Simulation summary

GeYSbTe4, sheet / DFT (PBE) / average nearest-neighbor distance: 2.974 Å / geometric thickness (center to center of the outermost atoms): 11.54 Å / a: 4.276 Å / ⟨d⟩ from the Y site to its 6 NNs: 3.086 Å
PtRu3 (Pm-3m), cell parameters taken from Fe3Pt / DFT (PBE) / density of states within about 0.2 eV of the Fermi energy: 0.841 states/eV per atom / average electron speed at the Fermi level: 7.080 10⁵ m/s
In2CO (R3m) / rSCAN / density of states within about 0.2 eV of the Fermi energy: 0.196 states/eV per atom
TiMg7 (P-6m2) / AM05 / density of states within about 0.2 eV of the Fermi energy: 0.676 states/eV per atom / spin polarisation of the electronic states near the Fermi level: 6.61 % / max. atomic spin moment m_s: 1.191 μ_B
ordered In0.75Ga0.25P0.25As0.75 (Pmm2), uniaxial strain ∥ [100]: +1.5% / DFT (PBEsol) / V/N: 26.3 Å³/atom
TiTaHfN3 (Imm2) / DFT (PBEsol) / density of states within about 0.2 eV of the Fermi energy: 0.361 states/eV per atom
cassiterite (tin dioxide), +2% biaxial strain parallel to (001), zero out-of-plane strain / GLLB-SC / calculated band gap E_g: 2.20 eV; vs experiment: unstrained SnO2 (rutile, P42/mnm): band gap 3.5 eV
L10 CuNi, under biaxial strain of +4.5% in the (100) plane / r2SCAN meta-GGA (remark: doubtful) / density of states within about 0.2 eV of the Fermi energy: 1.057 states/eV per atom
NbTaCN (P-6) / PET-OMat-S (machine-learned potential) / E_form: -0.68 eV/atom
hexagonal close-packed calcium, initially HCP / DFT (PBEsol) / ρ: 1.632 g/cm³ / average nearest-neighbor distance: 3.846 Å / a: 3.846 Å / lattice constant c: 6.367 Å / minimum Ca–neighbor distance d_min: 3.846 Å; vs experiment: a = 3.98, c = 6.52 Å (hcp, above 450 C); Ca (α fcc, Fm-3m): density 1550 kg/m³, or 1.55 g/cm³ (298 K)
stishovite (SiO2) (P42/mnm), -1.5% uniaxial strain along [100] / DFT (PBEsol) / frequency of the lowest Γ-point optical mode (negative values denote imaginary frequencies): 220.0 cm^-1 / average ε_∞: 3.463; vs experiment: unstrained SiO2 (phase not stated): electronic permittivity 2.37
VAsO5 (Pmn21), -2.25% biaxial strain in the (001) plane, other dimensions held / DFT-LDA / calculated band gap E_g: 1.63 eV
YTeI, sheet / PW91 (remark: doubtful) / valence band maximum below the vacuum level: 6.30 eV
orthorhombic lanthanum tantalate, under biaxial strain of +1% in the (001) plane / DFT-LDA / a: 3.962 Å / lattice constant b: 14.62 Å / lattice constant c: 5.500 Å / ρ: 8.005 g/cm³ / average nearest-neighbor distance: 2.012 Å / shortest La–neighbor distance in the first coordination shell: 2.347 Å; vs experiment: LaTaO4 (Cmc21): a = 3.946, b = 14.706, c = 5.664 Å (diffraction, on the paper's own axes)
As2SeS2, sheet, +2% biaxial strain in its plane / r2SCAN meta-GGA / valence band maximum below the vacuum level: 6.07 eV
SnPbSe2 (R-3m) / DFT (PBEsol) / a: 4.259 Å / lattice constant c: 20.89 Å / ρ: 7.343 g/cm³ / average nearest-neighbor distance: 2.997 Å